Simulation summary

When a (010)-oriented Si₂GeN₄ surface (space group P2₁/m) (7.4 Å thick film) is calculated with HSE06@PBE, the electron affinity χ is 4.38 eV.

We ran DFT-PBE on a sheet of PbSnO2 (remark: doubtful) and found that its electron affinity χ is 1.83 eV.

We ran HSE06@PBE on a two-dimensional crystal of r-boron nitride (space group R3m) (3 ML) (remark: doubtful) and found that its electron affinity χ is 1.14 eV. When BN (cubic, F-43m) is measured, the electron affinity is -0.3 eV.

When the (110) surface of Cs2Pt3S2Se2 (space group Fmm2) (5.6 Å film) is calculated with PBE0@PBE (remark: doubtful: the step to a band edge, which was taken from another method's bands, may not hold here), the electron affinity χ is 2.72 eV.

We ran DFT-PBEsol on a (11-20)-oriented sodium bismuth disulfide surface (space group R-3m) (4.0 Å thick film) and found that its electron affinity χ is 2.58 eV.

When a (010)-oriented AlInGa₄As₆ surface (space group Cm) (12.2 Å thick film) is calculated with HSE06@PBE, the electron affinity χ is 3.92 eV.

When a two-dimensional crystal of Pd₂TeSe₂S is calculated with DFT-PBE (remark: doubtful), the electron affinity χ is 4.03 eV.

We ran DFT (r2SCAN) on a (110)-oriented rutile tin(IV) oxide surface (space group P4₂/mnm) (10.1 Å thick film) and found that its electron affinity χ is 6.31 eV. Measurements on SnO2 (P42/mnm) find an electron affinity of 4.3 eV.

When a (11-20)-oriented ordered GaP₀.₄As₀.₆ surface (space group R3m) (3.9 Å thick film) is calculated with PBEsol+D3, the electron affinity χ is 3.58 eV.

We ran HSE06@PBE on the (110) surface of zinc-blende GaP (space group F-43m) (7.8 Å film) and found that its electron affinity χ is 3.86 eV. As measured, it has an electron affinity of 3.74 eV ((110) face, photoemission ionisation energy less the band gap).

We ran DFT-PBE on a (100)-oriented film of GeSiN₂O (film thickness ~10 Å, plane indexed on the ordered lattice) and found that its electron affinity χ is 3.82 eV.

We ran DFT-PBE on a (010)-oriented CaHgF₄ surface (space group Cmmm) (11.1 Å thick film) and found that its electron affinity χ is 5.13 eV.

When a sheet of InS is calculated with RPBE, the electron affinity χ is 4.06 eV.

We ran r²SCAN+rVV10 on a two-dimensional crystal of 3R-molybdenum(IV) selenide (1L) and found that its electron affinity χ is 3.87 eV.

We ran DFT (LDA) on a (010)-oriented ordered Al₀.₂₅Ga₀.₇₅N surface (space group Cm) (7.9 Å thick film) and found that its electron affinity χ is 3.99 eV.

We ran PBEsol+D3(BJ) on a (11-20)-oriented CuPt-type In₀.₅Al₀.₅P surface (6.1 Å thick film) and found that its electron affinity χ is 4.84 eV.